Calculated properties

| Crystal | Space group | Case | Theory | Result | expt. |
|---|---|---|---|---|---|
| monoclinic CaCuAuSn2 | P2/m | 1:1 superlattice | DFT-LDA | DOS within ~0.4 eV of EF 0.383 states/eV per atom | - |
| orthorhombic Al2Se3 | Imm2 | - | r2SCAN+D4 | formation enthalpy -1.0 eV atom⁻¹ | Al2Se3 (phase not stated): formation enthalpy -129 kcal/mol (298 K) |
| rhombohedral Ga2B2N3Sb | R3m | - | rev-vdW-DF2 | DOS within ~0.4 eV of EF 0.108 states/eV per atom | - |
| GeS2 | I-42d | - | rSCAN | cell volume per atom 24 Å³/atom | volume 22.88 Å³/atom (diffraction) |